| crystal | space group | system | theory | theoretical bandgap [eV] | experimental value |
|---|---|---|---|---|---|
| Ti$_3$MoN$_2$ | #44 | - | DFT (LDA) | 0.00 | - |
| Ge$_2$SnN$_4$ | #6 | - | DFT-PBE | 1.10 | - |
| BaCaTi2O6 | Cmcm | - | revPBE | 1.79 | - |
| breithauptite (nickel monoantimonide) | #194 | +2% strain applied along the [0001] axis | DFT-PBEsol | 0.00 | - |
| BaFCl | #216 | - | HSE06@PBE | 7.92 | - |
| CoAuCu | #156 | at 7.5 GPa | DFT-PBEsol | 0.00 | - |
| BaPbLaPO6 | F-43m | +3% biaxial strain in the (001) plane, other dimensions held | AM05 | 2.57 | - |
| Mg$_5$Ge$_3$O$_8$ | #8 | at 1 GPa | HSE06@PBE | 1.94 | - |
| Li$_2$PtP$_2$O$_7$ | #74 | - | HSE06@PBE | 2.57 | - |
| PdNi | P4/nmm | - | DFT-PBE | 0.00 | - |
| BaSrP4O12 | P2/m | - | PBE0@PBE | 7.85 | - |
| HfSnSiGeO$_8$ | #8 | - | DFT-PBE | 2.28 | - |
| LiTaO3 | Cmcm | -3% biaxial strain in the (100) plane, other dimensions held | DFT-r2SCAN | 4.18 | unstrained LiTaO3 (R3c): band gap 4.71 eV (UV absorption edge) |
| YGaN$_2$ | #141 | - | DFT-PBE | 1.66 | - |
| Hg$_2$AsCl | #156 | lattice parameters set to Cd$_2$AsCl values | HSEsol | 0.00 | - |
| fluorite calcium difluoride | - | - | MS2 | 7.60 | band gap 12.1 eV |